Simulation summary

formula, space group, system, theory, remark, result, experimental value
CdPb3Zn2O6, Cmm2, -, MS1, doubtful: it includes the strain energy of another functional's geometry, E_f -0.95 eV per atom, -
triclinic CuGe2O5, "P-1, No. 2", on the lattice of CdGe2O5, r²SCAN, -, average nearest-neighbor distance ⟨d_NN⟩ 1.823 Å; average distance from the Cu site to its 8 nearest neighbors 2.469 Å, -
cubic Hg2CaGe, "Fm-3m, No. 225", -, PET-OMAD-S (machine-learned potential), without LO-TO splitting, highest phonon wavenumber at q = 0 (without LO–TO splitting) 168 cm⁻¹, -
trigonal Ti3S4Te2, "P-3m1, No. 164", -, mBEEF, -, electronic density of states near the Fermi level (within about 0.2 eV) 0.357 states/eV per atom, -
Sr5Cd, P4/mmm, -, GGA-PBEsol, -, electronic density of states near the Fermi level (within about 0.2 eV) 1.186 states/eV per atom; G_Hill 8.12 GPa; aggregate Young's modulus Y (VRH) 20.71 GPa; elastic stiffness c11 29.26 GPa; elastic stiffness c12 6.19 GPa; elastic stiffness c13 12.87 GPa, -
tetragonal W3Ge4, "I4/mmm, No. 139", -, PET-OMAD-S (machine-learned potential), -, min. optical phonon freq. at Γ (imag. as negative) 100.7 cm⁻¹, -
Y4SeTe5, C2/m, -, HSE, doubtful, calculated E_g (direct) 0.435 eV, -
WMoO6, R3m, -, MS2, -, electron effective mass m* 0.86 m₀, -
tetragonal CaSc2In4, "I4/mmm, No. 139", -, r²SCAN, -, electronic density of states near the Fermi level (within about 0.2 eV) 0.742 states/eV per atom; G_Hill 33.22 GPa; aggregate Young's modulus Y (VRH) 83.84 GPa; elastic stiffness c11 105.1 GPa; elastic stiffness c12 45.27 GPa; elastic stiffness c13 36.55 GPa, -
MnTiSb2, P-3m1, -, HSE12, without LO-TO splitting, highest phonon wavenumber at q = 0 (without LO–TO splitting) 266 cm⁻¹, -
orthorhombic InGaSSe, "Pmn21, No. 31", -, r²SCAN, -, electron effective mass m* 0.42 m₀, -
monoclinic lithium orthoantimonate (Li3SbO4), "C2/m, No. 12", -, MACE-MPA-0+D3(BJ) (machine-learned potential), -, volume per atom 9.4 A^3/atom, "Li3SbO4 (P2/c): volume 9.49 Å³/atom (293 K, diffraction)"
triclinic HfZr3O8, "P1, No. 1", -, r2SCAN+rVV10, -, calculated bandgap 4.39 eV, -
cubic Ni2AuIn, "Pm-3m, No. 221", -, LAK, doubtful: it includes the strain energy of another functional's geometry, configurational energy (Fm-3m ordering taken as zero) 29.39 meV atom⁻¹, -
orthorhombic MoRu5, "Cmmm, No. 65", at 3 GPa, revTPSS, -, electronic density of states near the Fermi level (within about 0.2 eV) 1.065 states/eV per atom, -
Cu4Hf2Se5S, Pm, -, PET-OMat-S (machine-learned potential), -, E_f -0.74 eV per atom, -
CeZnGe, P63/mmc, -, PBEsol+SOC, -, magnetization M 0.17 μ_B/atom, -
tetragonal Mg6OsS6O2, "I4/mmm, No. 139", -, HSE, -, volume per atom 16.8 A^3/atom, -
AlB2-type CrB2, P6/mmm, -, WC, -, magnetization M 0.28 μ_B/atom, -
monoclinic Ba2Bi2O5, "P21/c, No. 14", -, HSE06+BSE, -, R(589 nm) 17.52 %; n at 589 nm 2.439, -
orthorhombic CdZn3Se2Te2, "Pmm2, No. 25", -, Stillinger-Weber (force field), -, G_Hill 25.06 GPa; aggregate Young's modulus Y (VRH) 65.93 GPa; ν_VRH 0.315; isotropic aggregate V_P 4.070 km s⁻¹; polycrystalline transverse sound velocity 2.114 km s⁻¹; Debye temperature Θ_D from the average sound velocity 235.6 K, -
orthorhombic-II hafnium oxide, -, -1.5% biaxial strain in the (001) plane, HSE, -, calculated bandgap 4.89 eV, unstrained HfO2 (phase not stated): band gap 5.68 eV
monoclinic Mo2Re2SSe7, "Cm, No. 8", -, rev-vdW-DF2, -, E_f -0.47 eV per atom, -
tetragonal ZrHf2Al4, "I4/mmm, No. 139", -, SevenNet-0 (machine-learned potential), -, E_f -0.39 eV per atom, -